Simulation summary

wurtzite silver iodide, at 4 GPa; r²SCAN; volume per atom 31.9 Å³ per atom [expt.: AgI (P63mc) at ambient pressure: volume = 34.03 Å³/atom (diffraction)]